{"formula": "ordered MgZr0.5Ti0.5O3", "sg": "P4mm", "xc": "GGA-PBE", "remark": "doubtful: it includes the strain energy of another functional's geometry", "formation energy per atom [eV/atom]": -2.76}
{"formula": "LiBiO3", "sg": "R-3", "xc": "SevenNet-l3i5 (machine-learned potential)", "formation energy per atom [eV/atom]": -1.19}
{"formula": "ordered Si0.5Ge0.5", "sg": "P3m1", "xc": "PET-MAD-S 1.6 (machine-learned potential)", "formation energy per atom [eV/atom]": 0.01}
{"formula": "Re3P", "sg": "I-42m", "xc": "r²SCAN", "formation energy per atom [eV/atom]": -0.04}
{"formula": "SiHfCN", "sg": "P4/mmm", "xc": "r²SCAN", "remark": "doubtful: it includes the strain energy of another functional's geometry", "formation energy per atom [eV/atom]": -0.31}
{"formula": "CdZn4Te5", "sg": "I-4m2", "xc": "PBE+D4", "remark": "doubtful: it includes the strain energy of another functional's geometry", "formation energy per atom [eV/atom]": -0.38}
{"formula": "Ni2AgSn", "sg": "Fm-3m", "xc": "LAK", "formation energy per atom [eV/atom]": 0.12}
{"formula": "La6CdInC2", "sg": "P4/mmm", "xc": "GGA-PBE", "remark": "doubtful: it includes the strain energy of another functional's geometry", "formation energy per atom [eV/atom]": -0.19}
{"formula": "Ag3Cu3Sn2", "sg": "Pmm2", "xc": "GGA-PBE", "formation energy per atom [eV/atom]": 0.06}
{"formula": "InAgO", "sg": "P4/mmm", "xc": "MACE-MPA-0 (machine-learned potential)", "formation energy per atom [eV/atom]": -0.31}
{"formula": "PbTi2SiO6", "sg": "P4/mmm", "xc": "GGA-PBE", "formation energy per atom [eV/atom]": -2.01}
{"formula": "ordered Hf1.5Ti0.5NbN3", "sg": "P-3m1", "xc": "LAK", "remark": "doubtful: it includes the strain energy of another functional's geometry", "formation energy per atom [eV/atom]": -1.53}
{"formula": "copper zinc tin sulfide", "sg": "I-42m", "xc": "LDA", "formation energy per atom [eV/atom]": -0.52, "lab value": "Cu2ZnSnS4 (I-4): formation enthalpy = -467.6 kJ/mol"}
{"formula": "CsZnCl3", "sg": "R-3m", "xc": "PW91", "remark": "doubtful: it includes the strain energy of another functional's geometry", "formation energy per atom [eV/atom]": -1.54}
{"formula": "MgGa5P4", "sg": "R3m", "xc": "GGA-PBE", "formation energy per atom [eV/atom]": -0.28}
{"formula": "CdBeSeTe", "sg": "P3m1", "xc": "PET-OMat-S (machine-learned potential)", "formation energy per atom [eV/atom]": -0.36}